Calculations on monoclinic Fe₂O₅Ti (C2/c, monoclinic) with r2SCAN+U yield a mass per unit volume of 4.74 g cm⁻³ and a signed distance to the hull of all other phases (positive above) of 32 meV atom⁻¹. As measured, it has a density of 4.81 g/cm³ (monoclinic, V3O5 type, single crystal, directly measured density, not X-ray).
With DFT (r2SCAN), we obtain for orthorhombic Ba₂MgTe₃ (Pnma, orthorhombic) a magnetic moment of 0.0 Bohr magnetons per atom.
With hybrid DFT (HSE06), we obtain for rhombohedral Cl₄Cs₆O (R3̄c, rhombohedral) a calculated smallest valence-to-conduction band separation at the same k-point of 3.24 eV, a mass per unit volume of 3.60 g cm⁻³ and a signed distance to the hull of all other phases (positive above) of -8 meV atom⁻¹.
With r2SCAN+rVV10, we obtain for the (101̄0) facet of β-Na₂S₂ an ionization energy of 3.3 eV.
Calculations on tetragonal BCu₂GaS₄ (I4̄2m, tetragonal) with r2SCAN+rVV10 yield a magnetic moment of 0.0 Bohr magnetons per atom.
With r2SCAN+U, we obtain for SmCrO3 (Pnma) a ΔE_f of -3.2 eV per atom.
With hybrid DFT (HSE06), we obtain for hexagonal AlBBaF₂O₃ (P6₃/m, hexagonal) a calculated smallest valence-to-conduction band separation at the same k-point of 8.52 eV. As measured, AlBBaF2O3 (P-62c) has an optical gap of 7.52 eV (UV absorption edge).
Calculations on SbAsSe3 (Pnma) with hybrid DFT (HSE06) yield a calculated smallest valence-to-conduction band separation at the same k-point of 0.98 eV.
With DFT (r2SCAN), we obtain for orthorhombic La₃SiSn (Cmmm, orthorhombic) a magnetic moment of 0.0 Bohr magnetons per atom.
With r2SCAN+rVV10, we obtain for orthorhombic Na₂PRb (Pmmn, orthorhombic) a ΔE_f of -0.4 eV per atom.
With DFT (r2SCAN), we obtain for monoclinic Cr₂O₈Sc₂Ti (C2/m, monoclinic) a modulus of rigidity of 75.7 GPa and an elastic modulus of 201 GPa.
Calculations on Sc4Ag2O (I4/mmm) with DFT (r2SCAN) (remark: the magnetic order is undecided) yield a largest site-resolved magnetic moment of 0.15 μB, a spontaneous magnetization of 0.14 T and a Fermi-level spin polarization magnitude of 58 %.
With DFT (r2SCAN), we obtain for cubic Co₂GeZn (Fm3̄m, cubic) a ΔE_f of 0.0 eV per atom.
With DFT (r2SCAN), we obtain for the (10-12) surface of 6H-BaFeO3 (P63/mmc) an E_surf of 1.1 J/m².
With r2SCAN+U, we obtain for orthorhombic BiGaO₃ (Pnma, orthorhombic) (without spin polarization) a mass per unit volume of 9.30 g cm⁻³.
Calculations on tetragonal HfN₂W (P4/mmm, tetragonal) with DFT (r2SCAN) yield a ΔE_f of -0.8 eV per atom.
Calculations on rhombohedral AlCdSbTe (R3m, rhombohedral) with hybrid DFT (HSE06) yield a V/N of 32 Å3/atom.
With diffusion Monte Carlo on cohesion (with LDA's fixed nodes), we obtain for orthorhombic LiMgN a cohesive energy E_coh from diffusion quantum Monte Carlo of 3.41 eV per atom.
With r2SCAN+DMFT on the frontier bands at 600 K, paramagnetic, we obtain for Ruddlesden-Popper Ca₃O₇Ru₂ (bands: r2scan, kelvin: 600) a paramagnetic gap from DMFT on the frontier bands of 0.0 eV and a paramagnetic-state persistent on-site moment (one Cartesian component) from dynamical mean-field theory on the frontier bands of 1.9 μB.
Calculations on the (210) facet of cubic CaO (Pm3̄m, cubic) with DFT (r2SCAN) (remark: perhaps lowered by a distortion) yield an E_surf of 0.6 J/m². In the lab, CaO (Fm-3m) shows a mean surface energy of 1.31 J/m² (296 K, total surface energy, heat of solution).
Calculations on the (100) facet of infinite-layer CuO₂Sr (P4/mmm, tetragonal) with DFT (r2SCAN) yield an E_surf of 1.2 J/m².
Calculations on monoclinic Br₄GeSr₄ (C2/m, monoclinic) with hybrid DFT (HSE06) yield a calculated smallest valence-to-conduction band separation at the same k-point of 0.92 eV.
With DFT (r2SCAN), we obtain for the (210) facet of insizwaite (Bi₂Pt) a work function φ of 4.3 eV.
Calculations on monoclinic PmSe₃Tl₃ (P2₁/m, monoclinic) with r2SCAN+rVV10 yield a mass per unit volume of 7.23 g cm⁻³ and a signed distance to the hull of all other phases (positive above) of 11 meV atom⁻¹.